According to GGA-PBEsol, palladium diselenide (Pbca, no. 61) (uniaxial strain ∥ [100]: +1%) has a volume of 19.4 Å³/atom. In experiments on unstrained PdSe2 (Pbca), the volume is 21.20 Å³/atom (diffraction). According to GGA-PBEsol, RbVI₃ (P6₃/mmc, no. 194) (remark: not the ground state) has a net magnetic moment of 0.60 μB/atom. At the LDA level, WSTe (P3̄m1, no. 164) shows a density of states within about 0.2 eV of the Fermi level of 0.326 states/eV per atom. At the vdW-DF-cx level, Nb₃MoS₈ (R3m, no. 160) ((0001) biaxial strain, ε = +3%) shows a density of states within about 0.4 eV of the Fermi level of 0.721 states/eV per atom. At the PET-OMat-S (machine-learned potential) level, Fe5Co3 (R32) (remark: without LO-TO splitting) shows a highest zone-center phonon frequency of 340 cm-1. According to optB88-vdW, Cr2MoRh9 (P-3m1) has a density of states within about 0.4 eV of the Fermi level of 0.990 states/eV per atom, a spin polarisation near the Fermi level of 31.25 % and a largest spin moment on one atom of 2.082 μB. According to BEEF-vdW, CaZnO₂ (P3₁21, no. 152) has a bulk modulus of 97 GPa. At the N12-SX level, RbK₃Na₂As₂ (P3m1, no. 156) (uniaxial strain ∥ [112̄0]: -2%) shows a volume of 32.2 Å³/atom. According to LDA, SrCaAu₂Zn₂ (P3̄m1, no. 164) (remark: doubtful: it includes the strain energy of another functional's geometry) has a formation energy of -0.57 eV/atom. At the r²SCAN level, Pd₂In₃ (P3̄m1, no. 164) (uniaxial strain ∥ [0001]: -2.4%) shows a lowest optical phonon at the zone centre (negative if imaginary) of 89.39 cm⁻¹. According to MACE-MPA-0 (machine-learned potential), CuAl (P6/mmm) (on the lattice of NiAl) (remark: without LO-TO splitting) has a highest zone-center phonon frequency of 407 cm-1. According to r²SCAN, Mg₄Sc₄ZnCu (Cmmm, no. 65) has a density of 3.211 g/cm³, a mean distance to the nearest neighbour of 2.922 Å, a lattice constant a of 4.704 Å, a lattice constant b of 18.97 Å, a lattice constant c of 4.704 Å and a mean distance from Cu to its 8 nearest neighbours of 2.831 Å.